First-principles data

| Compound | Symmetry | Case | experiment | Method | Remark | top zone-centre optical mode [cm-1] |
|---|---|---|---|---|---|---|
| cubic barium fluoride | Fm-3m | ε_[001] = -1.2%, uniaxial | unstrained BaF2 (fluorite, Fm-3m): highest zone-centre phonon = 240.9 cm⁻¹ (single crystal, 300 K, Raman spectroscopy) | DFT (PBEsol) | without LO-TO splitting | 248 |
| ZrRuPtSi2 | I-4m2 | - | - | PET-OMat-S (machine-learned potential) | without LO-TO splitting | 532 |
| InGaAl2N4 | I-4 | - | - | DFT (PBEsol) | without LO-TO splitting | 708 |
| hexagonal close-packed zinc | - | at 12 GPa | Zn (hcp, P63/mmc) at ambient pressure: highest zone-centre phonon = 4.57 THz (80 K, Γ3+ mode) | DFT (PBEsol) | without LO-TO splitting | 192 |
| Ta2MoN3 | P-6 | - | - | DFT (r2SCAN) | without LO-TO splitting | 673 |
| AlBPSb | P3m1 | - | - | DFT (PBEsol) | without LO-TO splitting | 660 |
| lonsdaleite (carbon) | - | - | C (diamond, Fd-3m): highest zone-centre phonon = 1332 cm⁻¹ (single crystal, Raman) | DFT (PBEsol) | without LO-TO splitting | 1310 |
| TiTaAg2 | P-6m2 | - | - | PET-OMAD-S (machine-learned potential) | without LO-TO splitting | 210 |
| Ti2AlB | P63/mmc | - | - | DFT (r2SCAN) | without LO-TO splitting | 620 |
| rock-salt CsH | Fm-3m | - | - | DFT (PBEsol) | without LO-TO splitting | 402 |
| W2Al3 | I4/mmm | - | - | DFT (PBEsol) | without LO-TO splitting | 356 |
| SrCd2Sb2 | P-3m1 | - | - | PET-OMAD-S (machine-learned potential) | without LO-TO splitting | 140 |